Simulation summary

Cs2SnBr4I2 (I4/mmm), neutral I-on-Br antisite, 36-atom cell by DD-r2SCANH (remark: doubtful) => theoretical maximum gap around the Fermi energy 2.633 eV [experimental value: Cs2SnBr4I2 (alloy, Fm-3m): optical gap = 1.63 eV (film, UV-vis-NIR absorption edge)]
rhombohedral Ti3InS6 (titanium indium sulfide) (#148) by DFT (r2SCAN) => cell length a 5.932 Å, c-axis lattice parameter 22.90 Å
rhombohedral Ag2SnGeBr6 (#146), neutral V_Ge center, 40-site supercell by hybrid DFT (HSE06) => theoretical maximum gap around the Fermi energy 1.853 eV, theoretical HOMO-LUMO gap 0.462 eV
monoclinic BiTeSe4 (#10), isolated sheet, 1L by mTASK => E_vac − E_F 5.75 eV
cubic Cr2CoGe (chromium cobalt germanide) (#216), (110) surface plane, 8.1 Å thick by DFT (PBEsol) (remark: doubtful) => density of states N(E) averaged over approximately E_F ± 0.2 eV 1.108 states/eV per atom, electron spin polarization in an energy window around E_F 59.68 %, largest atomic spin magnetic moment 2.350 Bohr magnetons
orthorhombic Mn-Fe compound MnFe7 (#65) by SevenNet-l3i5 (machine-learned potential) => formation energy per atom -0.03 eV/atom
orthorhombic Mg-Rh-In compound MgRhIn2 (#63), neutral V_In center, 24-site supercell by DFT (r2SCAN) => density of states N(E) averaged over approximately E_F ± 0.4 eV 0.366 states/eV per atom
hexagonal SrCu3Si2 (strontium copper silicide) (#194), Ge_Si center, substituted fraction x = 1/12 by hybrid DFT (HSE06) => substitutional energy -0.12 eV
SrPSe3 (P21/c), (100) surface, 11.5 Å film by vdW-DF3-opt1 => E_vac − E_CBM 3.48 eV
cubic Cr-Al compound CrAl7 (#225), neutral V_Al center (next to 10 Al and 2 Cr), 32-atom supercell, Al-rich conditions by AM05 (remark: doubtful: it includes the strain energy of another functional's geometry) => ΔE_f 1.21 eV
Na2H4BO4Cl (P4/nmm) by DFT (PBEsol) => formation energy per atom -1.66 eV/atom
tetragonal Ba2Mg4Sn3Ge (barium magnesium tin germanide) (#115), neutral V_Sn center (4-fold site), 30-site supercell by DFT (PBEsol) => density of states N(E) averaged over approximately E_F ± 0.4 eV 0.299 states/eV per atom
trigonal Li3LaAs2 (lithium lanthanum arsenide) (#164), (10-10) surface plane, 18.7 Å thick by DFT (PBEsol) => theoretical minimum direct band gap 0.374 eV
HfZrAg2, (110) film, about 7 Å thick, with Ti for the outermost Zr by DFT (PBEsol) => density of states N(E) averaged over approximately E_F ± 0.2 eV 0.827 states/eV per atom, electron spin polarization in an energy window around E_F 13.00 %, largest atomic spin magnetic moment 0.956 Bohr magnetons
WCr3 (P4/mmm), neutral Cr vacancy (next to 8 Cr), 32-atom cell by PBEsol+DMFT => maximum long-time d-shell magnetic moment in the paramagnetic phase 0.270 Bohr magnetons, instantaneous d-shell moment (maximum over sites) 2.095 Bohr magnetons
monoclinic Ga8Al2AsPSb8 (#8) by PET-OMat-S (machine-learned potential) => cell volume per atom 28.5 Å^3/atom
tetragonal PbO (lead oxide) (#87), Cu_Pb center, substituted fraction x = 1/12 by PET-OMat-S (machine-learned potential) (remark: doubtful: it includes the strain energy of another functional's geometry) => substitutional energy 1.57 eV
Nb3MoRu (Cmcm), (110) surface, 8.7 Å film by hybrid DFT (HSE06) => theoretical electronic band gap 0.00 eV
Mg4In3 (P63/m) by DFT-LDA (remark: doubtful: it includes the strain energy of another functional's geometry) => formation energy per atom -0.10 eV/atom
YbNi4P2 (P42/mnm), neutral P vacancy, 28-atom cell by DFT (PBEsol) => density of states N(E) averaged over approximately E_F ± 0.4 eV 1.840 states/eV per atom
monoclinic Cr2TiO4 (chromium titanium oxide) (#15) by TASK => largest atomic spin magnetic moment 3.721 Bohr magnetons
CsTcCl6 (R-3m), neutral Tc interstitial, 32-atom cell by DFT (r2SCAN) => density of states N(E) averaged over approximately E_F ± 0.4 eV 0.969 states/eV per atom
tetragonal YFe4As2 (yttrium iron arsenide) (#136), (100) surface plane, 3.6 Å thick by hybrid DFT (HSE06) (remark: doubtful: it includes the strain energy of another functional's geometry) => surface energy 1.37 J/m²
orthorhombic Nb-Ru-Ni-Al compound NbRu2NiAl2 (#38) by r2SCAN+rVV10 => formation energy per atom -0.59 eV/atom
tetragonal La-Ag compound La5Ag3(110) surface (#123), 13.3 Å thick by DFT (PBEsol) => density of states N(E) averaged over approximately E_F ± 0.2 eV 1.229 states/eV per atom
tetragonal TbNiBC (#129), Co_Ni center, substituted fraction x = 1/8 by MACE-MPA-0 (machine-learned potential) => substitutional energy 0.28 eV
tetragonal InGa2As3 (indium gallium arsenide) (#115), neutral In_Ga center (site 2 of 3), 24 atoms per supercell, pure elements as reference by DFT (PBEsol) => ΔE_f 0.30 eV
trigonal Ir-Ni-Cu compound IrNi3Cu2 (#164) by hybrid DFT (HSE06) => theoretical electronic band gap 0.00 eV
monoclinic Ru3OsTe4Se4 (#12) by TPSS (remark: doubtful: it includes the strain energy of another functional's geometry) => formation energy per atom -0.20 eV/atom
cubic Nb-Mo compound NbMo(311) surface (#227), 7.7 Å thick by optB88-vdW (remark: doubtful: it includes the strain energy of another functional's geometry) => surface energy 3.04 J/m²
tetragonal NiNbO4 (nickel niobium oxide) (#109), neutral V_Nb center, 36-site supercell by DFT (r2SCAN) => net spin magnetic moment per cell 7 Bohr magnetons, largest atomic spin magnetic moment 1.028 Bohr magnetons
Pd8Zn2As (Immm) by DFT (r2SCAN) => cell length a 4.406 Å, b 5.683 Å, c-axis lattice parameter 13.27 Å, density ρ 10.57 g/cc, nearest-neighbor distance averaged over all atoms 2.544 Å, min. internuclear distance 2.402 Å